We ran DFT (PBEsol) on monoclinic Al$_3$InMg$_3$O$_{12}$Sc$_2$ in Cm and found that its volume is 11 Å³ per atom. We ran DFT (LDA) on monoclinic Al$_3$As$_5$In$_2$ in C2 and found that its volume is 24 Å³ per atom. When matlockite-type FIPb is calculated with rev-vdW-DF2, the volume is 27 Å³ per atom. Experiment gives FIPb (P4/nmm) a volume of 26.33 Å³/atom (293 K, diffraction). We ran DFT (PBEsol) on monoclinic GeO$_{12}$Si$_4$Sn in C2 and found that its volume is 14 Å³ per atom. We ran PET-OMat-S (machine-learned potential) on wurtzite SnC in P63mc and found that its volume is 16 Å³ per atom. We ran DFT (PBEsol) on In2AlSb2As in Imm2 and found that its volume is 30 Å³ per atom. When monoclinic Nb$_2$Ru$_5$Ti$_3$ in P2/m is calculated with BLYP, the volume is 16 Å³ per atom. When hexagonal Hf$_2$YZr in P$\bar{6}$m2 is calculated with MACE-MPA-0 (machine-learned potential), the volume is 25 Å³ per atom. We ran MACE-MPA-0+D3(BJ) (machine-learned potential) on vacancy-ordered double perovskite Cl$_6$Cs$_2$Pb and found that its volume is 33 Å³ per atom. Experiment gives it a volume of 31.57 Å³/atom (diffraction). We ran DFT (PBEsol) on orthorhombic CrN$_3$Ti$_2$ in Immm and found that its volume is 9 Å³ per atom. We ran SevenNet-0 (machine-learned potential) on tetragonal Al$_4$As$_3$N in I$\bar{4}$2m and found that its volume is 19 Å³ per atom. When tetragonal F$_6$Mg$_4$O in P4$_2$/nmc is calculated with DFT (PBEsol), the volume is 10 Å³ per atom. When monoclinic Al$_8$Co$_3$ in C2/m is calculated with MEAM (force field), the volume is 14 Å³ per atom. When SnGe3 in P-4m2 is calculated with MACE-MPA-0 (machine-learned potential), the volume is 26 Å³ per atom. When orthorhombic MgNaP in Cmc2$_1$ is calculated with DFT (PBEsol), the volume is 25 Å³ per atom. We ran WC on cubic SrF2 in Fm-3m and found that its volume is 16 Å³ per atom. Measurements on it find a volume of 16.26 Å³/atom (diffraction). When tetragonal O$_4$ScTa in I4$_1$md is calculated with DFT (PBEsol), the volume is 12 Å³ per atom. When 2H-S$_2$Sn in P$\bar{3}$m1 is calculated with DFT (LDA), the volume is 22 Å³ per atom. When trigonal CaClF in P3m1 is calculated with DFT (LDA), the volume is 19 Å³ per atom. In the lab, CaClF (P4/nmm) shows a volume of 17.23 Å³/atom (diffraction). When tetragonal CoMn$_2$Ni in P4/mmm is calculated with MACE-MPA-0 (machine-learned potential), the volume is 12 Å³ per atom. We ran MACE-MPA-0 (machine-learned potential) on hafnon (HfO$_4$Si) and found that its volume is 11 Å³ per atom. Experimentally, it has a volume of 10.73 Å³/atom (diffraction). When W3Mo2 in Fmmm is calculated with SevenNet-l3i5 (machine-learned potential), the volume is 16 Å³ per atom. When rhombohedral BrClK$_2$ in R$\bar{3}$m is calculated with CHGNet 0.3.0+D3(BJ) (machine-learned potential), the volume is 33 Å³ per atom. When monoclinic CaCl$_4$Mg in C2/m is calculated with r2SCAN+rVV10, the volume is 25 Å³ per atom. We ran DFT (PBE) on LiSrCa3GaAs4 in Cm and found that its volume is 25 Å³ per atom. When Sr2ZrTiO6 in Fm-3m is calculated with WC, the volume is 13 Å³ per atom. We ran PET-MAD-S 1.6 (machine-learned potential) on orthorhombic SnTi$_3$ in Cmcm and found that its volume is 18 Å³ per atom. When tetragonal CoFeNiPt in P4mm is calculated with PET-OMat-S (machine-learned potential), the volume is 12 Å³ per atom. When luzonite-type AlAs$_4$Ga$_3$ is calculated with DFT (PBE), the volume is 24 Å³ per atom. When monoclinic GePdPt$_3$Si$_3$ in Pm is calculated with PET-OMat-S (machine-learned potential), the volume is 16 Å³ per atom. We ran DFT (r2SCAN) on monoclinic Lu$_4$OS$_5$ in C2 and found that its volume is 22 Å³ per atom. When tetragonal CdTe$_2$Zn in I$\bar{4}$2d is calculated with DFT (PBEsol), the volume is 31 Å³ per atom.